crystal	symmetry	system	method	remark	result	lab value
Na2Li2ScNbN4	Pm, #6	-	PET-OMat-S (machine-learned potential)	-	enthalpy of formation -0.78 eV atom⁻¹	-
Sc3Al2GaN6	R3, #146	-	DFT-PBE	-	calculated largest energy gap near the Fermi level 2.732 eV; calculated electronic gap between occupied and empty levels 2.732 eV	-
magnesium titanium trioxide(001) surface	C2/m, #12	6.4 Å film	DFT-PBE	doubtful: it includes the strain energy of another functional's geometry	E_surf 0.55 J/m^2	-
rutile tungsten(IV) oxide(001) surface	P42/mnm, #136	9.3 Å film	DFT-PBEsol	-	E_surf 1.81 J/m^2	-
PbGeSi6C6Sn2	Pm, #6	-	DFT-PBE	doubtful: the cell and its end members may not have kept one structure	mixing energy relative to GeSi3C3Sn and PbSi3C3Sn in the Pm structure 6.076 meV per atom	-
1T-titanium(IV) selenide	-	2D slab, 4 layers	SCAN	-	calculated Eg 0.00 eV	TiSe2 (single layer, (1x1) normal phase, P-3m1): band gap = 0.1 eV (monolayer, film, 300 K, ARPES)
antimony tritelluride	R-3m, #166	2D slab, 2 layers	MACE-MPA-0+D3(BJ) (machine-learned potential)	-	cleavage energy 0.51 J/m^2	-
MgCdZn2S4(11-20) surface	P3m1, #156	7.8 Å film	DFT-PBEsol	-	calculated smallest direct gap 2.511 eV	-
Ag2CuSb	Pmn21	(010) surface, 10.3 Å film	DFT-PBEsol	-	calculated Eg 0.00 eV	-
NaBi	P4/mmm	(110) surface, 7.2 Å film	DFT-PBE	-	density of states N(E) averaged over approximately EF ± 0.2 eV 0.958 states/eV per atom	-
SrCu2B2O6	I4/mcm, #140	-	hybrid DFT (HSE06)	not the ground state	maximum local spin moment 0.703 Bohr magnetons	-
GeScSbSe2Te2	F222, #22	-	revPBE	-	density of states N(E) averaged over approximately EF ± 0.4 eV 0.240 states/eV per atom	-
4H-metallic silver	P63/mmc, #194	V_Ag^0 defect (site 1 of 2), 36-atom cell, from the pure elements	MACE-MPA-0 (machine-learned potential)	-	E_f 0.78 eV	-
ZnCdIn4O8	I-4m2	Ga substituting for In, 1 in 8	SevenNet-l3i5 (machine-learned potential)	-	substitution energy E_sub -0.51 eV	-
SnSiGeO6	P1	-	DFT (r2SCAN)	-	electron effective mass 0.48 mₑ	-
zinc-blende indium monoarsenide	-	P_As defect, 1 in 16	DFT-PBE	-	calculated electronic gap between occupied and empty levels 0.000 eV	-